Calculated properties

Crystal & Space group & System & Functional & Remark & Result & lab value \\
\hline
ordered W$_{1.5}$Mo$_{1.5}$Pt & P4mm, tetragonal & - & DFT-r2SCAN & - & electronic DOS in a window of about ±0.4 eV centered on the Fermi energy 0.764 states/eV per atom & - \\
Ta$_5$Te$_2$ & I4/mmm, tetragonal & - & PET-OMAD-S (machine-learned potential) & doubtful: it includes the strain energy of another functional's geometry & formation energy from the elements -0.20 eV atom⁻¹ & - \\
HgCd$_3$Mg$_2$Te$_6$ & P-4m2, tetragonal & bismuth-for-magnesium substitution (BiMg), 1 of 8 replaced & DFT (LDA) & doubtful: it includes the strain energy of another functional's geometry & energy of substitution 2.89 eV & - \\
Ni$_5$Ta$_2$ & Ibam, orthorhombic & - & DFT-r2SCAN & - & formation energy from the elements -0.25 eV atom⁻¹ & - \\
InSc$_2$Y$_3$N$_6$ & P-3m1, trigonal & neutral native nitrogen interstitial (N$_\text{i}$), supercell size: 36 atoms & DFT-r2SCAN & - & largest host-atom relaxation distance 0.630 Å & - \\
Mn$_2$BaAs$_2$ & I4/mmm, tetragonal & yttrium-for-barium substitution (YBa), 1 of 5 replaced & DFT-PBEsol & - & a-axis length 3.976 Å; c 12.72 Å; mean dopant–neighbour distance over the 20 closest atoms 3.607 Å; volumetric strain based on volume per atom -3.991 % & - \\
VTi & P4/nmm, tetragonal & hafnium-for-titanium substitution (Hf$_\text{Ti}$), 1 of 16 replaced & DFT (LDA) & - & electronic DOS in a window of about ±0.4 eV centered on the Fermi energy 1.583 states/eV per atom & - \\
Ir$_3$Ti$_2$Ca & P4/mmm, tetragonal & - & OFR2 & doubtful: it includes the strain energy of another functional's geometry & formation energy from the elements -0.77 eV atom⁻¹ & - \\
Sn2AsTe & R3m & - & DFT-PBEsol & - & volume per atom 27.0 Å³ per atom & - \\
Ti2Ag3 & I4/mmm & - & DFT-PBEsol & - & volume per atom 16.6 Å³ per atom & - \\
PtAgCu2 & P4/mmm & (110) surface, 7.9 Å film & DFT-HSE06 & doubtful: it includes the strain energy of another functional's geometry & E$_{surf}$ 1.41 J m-2 & - \\
chalcopyrite GaCuTe$_2$ & - & neutral missing copper atom (VCu), relative to the pure elements, supercell of 32 atoms & DFT-r2SCAN & - & E$_{form}$ 0.41 eV & - \\
ZnCd$_5$S$_4$TeSe & Pm, monoclinic & - & DFT-HSE06 & - & mixing energy relative to Cd$_5$ZnS$_4$Se$_2$ and Cd$_5$ZnS$_4$Te$_2$ in the Pmm2 structure 0.843 meV per atom & - \\
AuFeSb$_4$ & P2$_1$/c, monoclinic & palladium-for-gold substitution (PdAu), 1 of 4 replaced & DFT-PBEsol & - & electronic DOS in a window of about ±0.4 eV centered on the Fermi energy 0.614 states/eV per atom & - \\
Zn$_6$Ca$_2$Si$_3$ & P31m, trigonal & neutral missing zinc atom (VZn) (4-fold site), supercell size: 33 atoms & MS-PBEl & - & electronic DOS in a window of about ±0.4 eV centered on the Fermi energy 0.262 states/eV per atom & - \\
Sn$_2$GeN$_4$ & Imma, orthorhombic & - & DFT-PBEsol & - & volume per atom 12.1 Å³ per atom & - \\
AgCsPSe$_3$ & P2$_1$/c, monoclinic & - & DFT-r2SCAN & - & a-axis length 6.866 Å; cell length b 12.67 Å; c 10.44 Å & a = 6.807, b = 12.517 Å (single crystal, 296 K, single-crystal X-ray diffraction, on the paper's own axes) \\
Zn$_3$Cd$_3$SSe$_5$ & P3m1, trigonal & neutral missing selenium atom (VSe) (site 3 of 5), supercell size: 36 atoms & GW (G0W0 from r2SCAN) & doubtful & calculated max. energy gap near E$_F$ 1.933 eV & - \\
Mo$_2$W$_3$Nb$_2$ & R-3m, rhombohedral & neutral molybdenum antisite on the niobium site (MoNb), supercell size: 28 atoms & r2SCAN+SOC & - & electronic DOS in a window of about ±0.4 eV centered on the Fermi energy 0.427 states/eV per atom & - \\
Sc5AuCu4 & P4/mmm & (101) surface, 12.7 Å film & SCAN+rVV10 & - & electronic DOS in a window of about ±0.2 eV centered on the Fermi energy 0.679 states/eV per atom & - \\
YLaO$_3$ & R-3, rhombohedral & (0001) facet, 10.2 Å thick & DFT-r2SCAN & - & E$_{surf}$ 1.04 J m-2 & - \\
MgRbSb & P4/nmm, tetragonal & (100) facet, 7.3 Å thick & DFT-HSE06 & - & calculated minimum direct band gap 1.273 eV & - \\
Al$_3$Ru & P4$_2$/mnm, tetragonal & silicon-for-aluminum substitution (SiAl) (9-fold site), 1 of 24 replaced & BEEF-vdW & doubtful: it includes the strain energy of another functional's geometry & energy of substitution 0.46 eV & - \\
ScSe & P6$_3$/mmc, hexagonal & neutral missing scandium atom (VSc), 32-atom supercell, Sc-rich conditions & DFT-PBEsol & doubtful & E$_{form}$ 1.19 eV & - \\